First-principles data

We ran PBEsol on TaNbAl₆ (P4/mmm, #123) and found that its density of states within about 0.4 eV of the Fermi energy is 0.162 states/eV per atom. We ran HSE06@PBE on Zr₃Si₃N₈ (R3, #146) and found that its calculated maximum gap around the Fermi energy is 3.802 eV and its calculated E_gap (HOMO-LUMO) is 3.802 eV. When the (11-20) surface of Sn4C3Ge (R3m) (5.7 Å film) is calculated with PBE, the calculated electronic band gap is 0.00 eV. We ran PBE0@PBE on the (100) surface of SiGeO4 (Cmmm) (12.3 Å film) and found that its VBM depth below vacuum is 9.86 eV. When a (100)-oriented surface of Si₂CGe (Pmn2₁, #31) (6.8 Å film) is calculated with PBEsol, the surface energy γ is 1.26 J/m². We ran HSEsol on a (001)-oriented surface of SiGe (Pnma, #62) (6.8 Å film, hydrogen-capped) and found that its calculated lowest direct bandgap is 1.537 eV. When Bi2O2Se (I4/mmm) is calculated with PET-OMAD-S (machine-learned potential), the mean atomic volume is 18.2 Å³/atom. In the lab, Bi2O2Se (I4/mmm) shows a volume of 18.49 Å³/atom (diffraction). When the (11-20) surface of Ni2SSe (P-6m2) (5.4 Å film) is calculated with PBE, the calculated electronic band gap is 0.00 eV. When the (11-20) surface of WSiC2 (P63mc) (7.8 Å film) is calculated with PBE, the average nearest-neighbour interatomic distance is 1.902 Å, the film thickness t from the outermost nuclear positions is 6.426 Å and the shortest interatomic distance is 1.810 Å. When GaN (gallium nitride) is calculated with PBE+D3, the calculated electronic band gap is 1.75 eV. Measurements on it find a band gap of 3.4 eV (hexagonal). We ran PBEsol on C_As in CuPt-ordered Ga₂PAs (1 in 7) and found that its cell parameter a is 3.858 Å, its lattice constant c is 19.00 Å, its average of the 4 shortest interatomic distances from the doping site is 2.008 Å and its relative change in volume per atom is -4.464 %. We ran r2SCAN on Ti_Nb[0] in TiNbCN (P4/mmm, #123) (32-atom cell, from the pure elements) (remark: doubtful: it includes the strain energy of another functional's geometry) and found that its E_form is -1.22 eV. When PdPBr (P212121) is calculated with PET-OMAD-S (machine-learned potential) (remark: without LO-TO splitting), the highest phonon wavenumber at q = 0 (without LO–TO splitting) is 372 1/cm. We ran PBE on BaIn4 (I4/mmm) and found that its density of states within about 0.2 eV of the Fermi energy is 0.266 states/eV per atom. When Mg_Al (site 2 of 2) in GaAlAs₂ (R3m, #160) (1 in 8) is calculated with MACE-MPA-0 (machine-learned potential), the energy of substitution is 0.47 eV. When HfN (hafnium nitride) (P6₃/mmc, #194) is calculated with PBEsol, the density of states within about 0.2 eV of the Fermi energy is 0.266 states/eV per atom and the average v_F is 6.531 10⁵ m/s. We ran SCAN on Pᵢ[0] in AlGaP₂ (P4/mmm, #123) (32-atom cell) and found that its density of states within about 0.4 eV of the Fermi energy is 0.246 states/eV per atom. When CdMnCl4 (C2/m) is calculated with HSE06, the calculated electronic band gap is 4.34 eV. We ran rev-vdW-DF2 on BiSb₃Te₆ (Cm, #8) and found that its mean atomic volume is 33.2 Å³/atom. When the (010) surface of IrWO5 (Amm2) (9.8 Å film) is calculated with PBEsol, the surface energy γ is 0.85 J/m². When O substituting for N in AlBNP (P-6m2) (1 in 12) is calculated with LDA (remark: doubtful: it includes the strain energy of another functional's geometry), the energy of substitution is -3.41 eV. We ran revPBE on a (11-20)-oriented film of MgZnSe₂ (about 8 Å thick) and found that its calculated lowest direct bandgap is 2.564 eV. We ran BLYP on a (001)-oriented surface of C54-titanium disilicide (10.6 Å film) and found that its density of states within about 0.2 eV of the Fermi energy is 0.588 states/eV per atom. When Co₃Ni₃Sn₄TeS₃ (Cm, #8) is calculated with PBEsol, the S–neighbour distance averaged over the 3 closest atoms is 2.161 Å and the Te–neighbour distance averaged over the 3 closest atoms is 2.418 Å.